PrSeF (P4/nmm): calculated and measured properties

### Lattice constant a
| source | value | notes |
|---|---|---|
| measured | 4.05 Å | powder XRD |
| measured | 4.053 Å | X-ray diffraction |
| PBEsol | 3.987 Å | calculated |

### Lattice constant c
| source | value | notes |
|---|---|---|
| measured | 7.13 Å | powder XRD |
| measured | 7.13 Å | X-ray diffraction |
| PBEsol | 7.115 Å | calculated |